Computed values

With DFT (PBEsol), we obtain for silicon on the antimony site (Si_Sb) (next to 1 Al and 3 Ga) in Ga5AlSb6 [C222] (16.7% Si doping) an a of 6.038 Å, a lattice constant b of 18.09 Å, a lattice constant c of 6.009 Å, an average of the 4 shortest interatomic distances from the doping site of 2.426 Å and a volumetric strain based on volume per atom of -4.600 %.
With DFT (PBEsol), we obtain for Ni2Au2In3Sn3 [P3m1] an a of 4.266 Å and a lattice constant c of 13.00 Å.
With DFT (PBEsol), we obtain for Ti3VO8 [Cm] an a of 12.08 Å, a lattice constant b of 3.718 Å, a lattice constant c of 6.501 Å, a calculated density of 3.838 g/cc, an average nearest-neighbor distance of 1.837 Å and a conventional unit cell angle β of 107.0 degrees.
Calculations on indium on the copper site (In_Cu) (8-fold site) in ordered CuSe0.5Te0.5 [Pmm2] (1 out of 16) with PBE+D3(BJ) yield an a of 3.140 Å, a lattice constant b of 3.994 Å, a lattice constant c of 6.417 Å, an average of the 8 shortest interatomic distances from the doping site of 2.837 Å and a volumetric strain based on volume per atom of 3.970 %.
Calculations on α-beryllium chloride [Ibam] with r²SCAN+D3(BJ) yield an a of 5.179 Å, a lattice constant b of 9.735 Å and a lattice constant c of 5.203 Å. Experimentally, it has a = 5.285, b = 9.807, c = 5.227 Å (diffraction, on the paper's own axes).
With DFT (PBEsol), we obtain for cubic perovskite KMnF3 [Pm-3m] an a of 4.165 Å. In experiments on it, a = 4.19 Å (perovskite, 298 K, cubic or pseudocubic cell).
With PBE+D3(BJ), we obtain for lead on the aluminum site (Pb_Al) (next to 1 Al and 3 S) in ordered AlSe0.5S0.5 [P-6m2] (1 out of 16) an a of 3.664 Å, a lattice constant c of 15.72 Å, an average of the 4 shortest interatomic distances from the doping site of 2.924 Å and a volumetric strain based on volume per atom of -0.276 %.
Calculations on La2AuCuAl6 [P4mm] with DFT (PBEsol) yield an a of 4.307 Å, a lattice constant c of 10.69 Å, a calculated density of 5.863 g/cc, an average nearest-neighbor distance of 2.618 Å and an average distance between Cu and its 5 nearest neighbours of 2.447 Å.